YScN2 (space group C2/m) | DFT-r2SCAN | hole effective mass m_h* harmonically averaged over directions: 0.382 m0
Hf2Ni2Sn (space group Cmmm) | DFT-r2SCAN | lowest q = 0 optical phonon frequency ν_opt (minus sign if imaginary): 86.65 cm-1
ScLa (space group P-6m2) | PET-OMat-S (machine-learned potential) | formation energy per atom: 0.1 eV/atom
ZrS2Br2 (space group C2/m), +2% biaxial strain in the (001) plane | HSE06+D3 | lattice parameter a: 6.888 Å | lattice constant b: 12.29 Å | c: 7.107 Å | calculated density: 3.732 g/cm3 | mean distance to the closest neighbouring atom: 2.427 Å | shortest center-to-vertex distance in the S coordination polyhedron: 2.038 Å
BeHgSn2As4 (space group I-42m) | DFT-PBEsol | lowest q = 0 optical phonon frequency ν_opt (minus sign if imaginary): 43.01 cm-1
Al2GaP3Ge3S3 (space group P31m) | rVV10 | formation energy per atom: -0.5 eV/atom
InSe (space group C2/m), biaxially strained by +1.5% in the (100) plane, cell otherwise fixed | r2SCAN+D3(BJ) (remark: doubtful: it relaxed to a cell whose proportions differ from the given one's by over 8%; without LO-TO splitting) | highest phonon wavenumber at q = 0 (without LO–TO splitting): 218 cm-1; vs experimental value: unstrained InSe (γ (3R), R3m): highest zone-centre phonon = 225 cm⁻¹ (single crystal, A1 nonpolar mode, Raman scattering)
K2NaLiZn2Se4 (space group C222) | GW (G0W0@PBEsol) | theoretical E_gap: 2.7 eV
Hf2W3Mn (space group R-3m) | DFT-PBEsol | lowest q = 0 optical phonon frequency ν_opt (minus sign if imaginary): 113.5 cm-1
AuPb (space group P21/m) | PET-OMat-S (machine-learned potential) | formation energy per atom: -0.1 eV/atom
RhAg4 (space group I4/m), ε_[001] = -1.2%, uniaxial | BLYP | D(E) averaged from about 0.2 eV below to about 0.2 eV above E_F: 0.503 states/eV per atom | energy difference ΔE with respect to the unstrained lattice: 0.295 meV/atom | σ (uniaxial, tension positive): -0.446 GPa
Ca4Mn4Sn3Ge (space group I4mm), using the Sr4Mn4Sn3Ge cell parameters | PBEsol+DMFT | largest long-lived d-shell local moment in the paramagnetic state: 3.546 μB | highest instantaneous on-site magnetic moment of the d electrons: 3.677 μB
MoPt2-type CrNi2 (space group Immm) | DFT-r2SCAN | calculated density: 8.867 g/cm3 | mean distance to the closest neighbouring atom: 2.441 Å | lattice parameter a: 2.446 Å | lattice constant b: 3.539 Å | c: 7.328 Å | average distance from the Cr site to its 12 nearest neighbors: 2.464 Å; vs experimental value: a = 2.508 Å (polycrystal, synchrotron XRD, on the paper's own axes)
Sr2ScTaO6 (space group I4/m) | DFT-PBEsol | lowest q = 0 optical phonon frequency ν_opt (minus sign if imaginary): -51.24 cm-1 | orientationally averaged electronic relative permittivity ε_r,∞: 4.732 | directionally averaged long-wavelength refractive index: 2.175 | optical birefringence (extraordinary minus ordinary): 0.025
Hf4TiS6Se4 (space group P3m1), ε_[1-100] = -0.5%, uniaxial | rVV10 | cell volume per atom: 23 Å3/atom
Al4O4I3Br (space group Cm), on the lattice of Sc4O4I3Br | SevenNet-0+D3(BJ) (machine-learned potential) (remark: without LO-TO splitting) | highest phonon wavenumber at q = 0 (without LO–TO splitting): 683 cm-1
HfCuGa (space group P-6m2) | r2SCAN+SOC | D(E) averaged from about 0.4 eV below to about 0.4 eV above E_F: 0.341 states/eV per atom
HgGa2PbCl4 (space group C2/m) | PET-OMAD-S (machine-learned potential) | cell volume per atom: 26 Å3/atom
LaLuCN2O2 (space group P3m1) | DFT-PBEsol | ε(0): 13
L21 TiCu2Al, +3% [110] uniaxial strain, lateral dimensions fixed | DFT-HSE06 (remark: without LO-TO splitting) | highest phonon wavenumber at q = 0 (without LO–TO splitting): 288 cm-1
KNaCa2Br6 (space group R3) | r2SCAN+D3(BJ) (remark: doubtful: it includes the strain energy of another functional's geometry) | formation energy per atom: -2.3 eV/atom
CdSnS2 (space group C2/m) | N12 (remark: without LO-TO splitting) | highest phonon wavenumber at q = 0 (without LO–TO splitting): 241 cm-1
Cd3TiRh4 (space group P4/mmm) | DFT-HSE06 | D(E) averaged from about 0.2 eV below to about 0.2 eV above E_F: 0.340 states/eV per atom
Y2CF2 (space group P-3m1) | DFT-r2SCAN | lowest q = 0 optical phonon frequency ν_opt (minus sign if imaginary): 139.0 cm-1 | orientationally averaged electronic relative permittivity ε_r,∞: 6.110 | directionally averaged long-wavelength refractive index: 2.472